Calculated properties

| Compound | Space group | Case | experiment | Method | Result |
|---|---|---|---|---|---|
| wurtz-kesterite SnZnLi<sub>2</sub>Se<sub>4</sub> | - | on the r2SCAN structure | band gap = 1.87 eV (monoclinic) | LC-ωPBE | computed VBM–CBM gap 7.18 eV |
| rhombohedral AlLaO<sub>3</sub> | R-3c | - | formation enthalpy = -3.7345 eV/atom (perovskite, 298 K) | vdW-DF-cx | formation energy per atom -3.50 eV atom⁻¹ |
| AuSe | C2/m | - | band gap = 0.7 eV (β, bulk) | revTPSS | computed VBM–CBM gap 0.00 eV |
| cubic MoAg<sub>2</sub>O<sub>4</sub> | Fd-3m | - | - | r2SCAN | ω<sub>max</sub>(Γ) with LO-TO splitting 866 cm^-1 |
| tetragonal LaOCl | - | - | volume = 19.47 Å³/atom (293 K, diffraction) | revTPSS | average volume per atom 19.4 A^3/atom |
| hexagonal Be | P6<sub>3</sub>/mmc | - | a = 2.27, c = 3.59 Å (hcp, 298 K) | SCAN | lattice constant a 2.269 angstrom; unit-cell parameter c 3.554 angstrom |
| rock salt NaF | - | - | band gap = 11.5 eV (approximate) | HSE06+D3 | computed VBM–CBM gap 8.83 eV |
| wolframite InTaO4 | P2/c | - | bulk modulus = 179 GPa (powder, X-ray diffraction under pressure) | BEEF-vdW | bulk modulus B 163 GPa |
| hexagonal In<sub>2</sub>SrAs<sub>2</sub> | P6<sub>3</sub>/mmc | - | - | LAK | elastic tensor component C<sub>33</sub> 86.4 GPa; elastic tensor component C<sub>44</sub> 33.4 GPa; elastic tensor component C<sub>66</sub> 35.6 GPa |
| wurtzite CdS | P6<sub>3</sub>mc | - | shear modulus = 15 GPa (hexagonal, 293 K, polycrystal average from single-crystal data), Young's modulus = 41 GPa (polycrystal, 298 K), Poisson's ratio = 0.38 (hexagonal, 293 K, polycrystal average from single-crystal data), C11 = 90.7 GPa, C12 = 52.1 GPa (hexagonal (6mm), single crystal), C13 = 45.67 GPa (wurtzite, single crystal, 300 K, adiabatic) | r²SCAN0 | aggregate shear modulus 18.0 GPa; tensile modulus (isotropic) 49.4 GPa; aggregate Poisson's ratio 0.371; elastic tensor component C<sub>11</sub> 89.6 GPa; elastic tensor component C<sub>12</sub> 54.8 GPa; elastic tensor component C<sub>13</sub> 47.6 GPa |
| tetragonal CsAuI3 perovskite | I4/mmm | - | - | BEEF-vdW | formation energy per atom -0.76 eV atom⁻¹ |
| B33 HfPt | Cmcm | - | formation enthalpy = -226 kJ/mol (experimental value quoted from Gachon et al.) | optB86b-vdW | formation energy per atom -1.14 eV atom⁻¹ |